r²SCAN gives a Pb atom occupying an In lattice site (Pb_In) (next to 2 P and 2 S) in CuIn3P2S2 [P-4m2, #115] (1/12 substitution) a lattice constant a of 4.109 Å, a lattice constant c of 11.29 Å, a mean distance from the doped site to its 4 nearest neighbours of 2.704 Å and a change in volume per atom of 1.554 %.
r²SCAN gives V3C2 [Cmcm, #63] a density of states within about 0.4 eV of the Fermi level of 0.477 states/eV per atom.
HSE predicts that Co3Ni2Ag3 [Cmmm, #65] (remark: doubtful: the run may have ended in a false, metastable or unconverged electronic or spin state) has a density of states within about 0.4 eV of the Fermi level of 0.359 states/eV per atom, a spin polarisation near the Fermi level of -42.29 % and a largest spin moment on one atom of 2.157 μB.
GGA-PBEsol predicts that a (001)-oriented CrCo2 surface [Cmcm, #63] (film thickness 5.9 Å) (remark: doubtful) has a surface energy of 3.1 J/m².
HSE06+D3 gives a sheet of SrS2O6 [R3] (2 layers) (remark: doubtful: the cells may differ in a second way, such as a distortion that only some of them made, so their differences needn't come from the stated change) a computed band gap of 7.2 eV.
GGA-PBEsol predicts that a (10-10)-oriented MgZn2-type GdOs2 surface (film thickness 9.1 Å) has a mean distance to the nearest neighbour of 2.666 Å, a distance between the film's outermost nuclei of 7.867 Å and a shortest distance between two atoms of 2.449 Å.
In experiments on bulk HfN (Fm-3m), the band gap is 0 eV (a metal, no gap). vdW-DF-cx predicts that a (10-10)-oriented HfN surface [P63/mmc, #194] (film thickness 8.1 Å) has a computed band gap of 0.0 eV.
r²SCAN predicts that a Ni atom occupying an Al lattice site (Ni_Al) in rhombohedral LaAlO3 [R-3c, #167] (with 7.14% nickel) has a net spin moment of the cell of 1 μB and a largest spin moment on one atom of 0.970 μB.
HSE predicts that a (110)-oriented Ag4CuIn surface [P4/mmm, #123] (film thickness 4.2 Å) (remark: doubtful: it includes the strain energy of another functional's geometry) has a surface energy of 0.8 J/m².
PBEsol+D3(BJ) gives a (10-10)-oriented Be3ZnCd2Se3Te3 surface [P31m, #157] (film thickness 18.3 Å) an electron affinity of 3.8 eV.
r²SCAN predicts that a neutral C vacancy (next to 2 Hf and 4 Ti) in HfTi3C2 [P-3m1] (36-atom cell, from the pure elements) has a defect formation energy of 2.8 eV.
GGA-PBEsol predicts that a S atom occupying a N lattice site (S_N) (next to 6 Ti) in HfTi2N3 [P4/nmm, #129] (1/24 substitution) has a density of states within about 0.4 eV of the Fermi level of 0.385 states/eV per atom.
GGA-PBEsol gives PdAl6Ge2 [P31m, #157] a lattice constant a of 6.662 Å and a lattice constant c of 3.908 Å.
rev-vdW-DF2 gives a two-dimensional (2D) nanosheet of Sb2S2Te [R-3m, #166] (layer count 2) an ionization potential of 5.9 eV.
HSE gives a neutral Si-on-Ge antisite (site 4 of 4) in GeSiC [P1] (48-atom cell, from the pure elements) (remark: doubtful: it includes the strain energy of another functional's geometry) a defect formation energy of -0.6 eV.
r2SCAN+rVV10 predicts that an Ag atom occupying a Cu lattice site (Ag_Cu) (13-fold site) in TaCu3 [P4/mmm, #123] (1/24 substitution) has a density of states within about 0.4 eV of the Fermi level of 0.564 states/eV per atom.